Crystal & Space group & System & Method & Remark & Result & observed \\
\hline
HfZrGeSiO8 & I-4 & +0.8% biaxial strain in the (001) plane & DFT (PBE) & - & lattice constant a 4.875 Å; lattice constant c 10.56 Å; density 6.596 g/cm³; mean distance to the nearest neighbour 1.807 Å; shortest distance from O to its first shell of neighbours 1.678 Å; longest distance from O to its first shell of neighbours 1.793 Å & - \\
Hf2ZrCN2 & C2 & +1.2% biaxial strain in the (001) plane & DFT (PBE) & - & lattice constant a 5.688 Å; lattice constant b 9.874 Å; lattice constant c 5.592 Å; density 10.96 g/cm³; mean distance to the nearest neighbour 2.286 Å; shortest distance from Hf to its first shell of neighbours 2.276 Å & - \\
MoWNb2Se8 & Imm2 & +2% biaxial strain in the (010) plane & PBE+D3(BJ) & - & lattice constant a 3.416 Å; lattice constant b 25.07 Å; lattice constant c 5.918 Å; density 7.193 g/cm³; mean distance to the nearest neighbour 2.575 Å; shortest distance from W to its first shell of neighbours 2.553 Å & - \\
AgPd3Zn4 & R-3m & at 2 GPa & DFT (PBEsol) & - & lattice constant a 5.649 Å; lattice constant c 12.30 Å; density 10.09 g/cm³; mean distance to the nearest neighbour 2.620 Å; shortest distance from Ag to its first shell of neighbours 2.620 Å; longest distance from Ag to its first shell of neighbours 2.824 Å & - \\
InCuSSe & I212121 & -3% biaxial strain in the (001) plane & DFT-LDA & - & lattice constant a 5.393 Å; lattice constant b 5.407 Å; lattice constant c 11.68 Å; density 5.644 g/cm³; mean distance to the nearest neighbour 2.327 Å; shortest distance from Se to its first shell of neighbours 2.381 Å & - \\
brannerite-type CdV2O6 & C2/m & - & DFT (PBEsol) & - & lattice constant a 9.377 Å; lattice constant b 3.540 Å; lattice constant c 6.951 Å; density 4.861 g/cm³; mean distance to the nearest neighbour 1.781 Å; β of the conventional cell 113.2 ° & a = 9.37, c = 6.955 Å (powder X-ray diffraction, on the paper's own axes), density 4280 kg/m³ \\
Ni2YSi2 & I4/mmm & - & DFT (PBEsol) & - & lattice constant a 3.927 Å; lattice constant c 9.460 Å; density 5.975 g/cm³; mean distance to the nearest neighbour 2.430 Å; shortest distance from Y to its first shell of neighbours 3.026 Å; longest distance from Y to its first shell of neighbours 3.074 Å & a = 3.959, c = 9.55 Å (diffraction) \\
Heusler VMn2Al & Fm-3m & - & DFT (PBEsol) & doubtful & lattice constant a 5.742 Å; density 6.590 g/cm³; mean distance to the nearest neighbour 2.486 Å & a = 5.897 Å (L2_1 Heusler, polycrystal, 298 K, annealed, X-ray diffraction) \\
Cs2Ge2Br3I3 & Cm & - & DFT (PBEsol) & - & lattice constant a 8.133 Å; lattice constant b 8.079 Å; lattice constant c 11.41 Å; density 4.569 g/cm³; mean distance to the nearest neighbour 2.926 Å; β of the conventional cell 90.60 ° & - \\
SnSeTe & P63mc & at 1 GPa & PBE+D3(BJ) & - & lattice constant a 3.942 Å; lattice constant c 11.89 Å; density 6.749 g/cm³; mean distance to the nearest neighbour 2.908 Å; shortest distance from Se to its first shell of neighbours 2.863 Å; longest distance from Se to its first shell of neighbours 3.207 Å & - \\
L10 NiFe & P4/mmm & - & DFT (PBEsol) & - & lattice constant a 2.467 Å; lattice constant c 3.534 Å; density 8.844 g/cm³; mean distance to the nearest neighbour 2.467 Å & a = 2.533, c = 3.582 Å (tetrataenite, X-ray diffraction); NiFe (tetrataenite, P4/mmm): density 8.275 g/cm³ (calculated from cell) \\
AlB2N3 & Cm & at 2 GPa & rev-vdW-DF2 & - & lattice constant a 12.68 Å; lattice constant b 2.635 Å; lattice constant c 7.402 Å; density 2.777 g/cm³; mean distance to the nearest neighbour 1.509 Å; shortest distance from Al to its first shell of neighbours 1.766 Å & - \\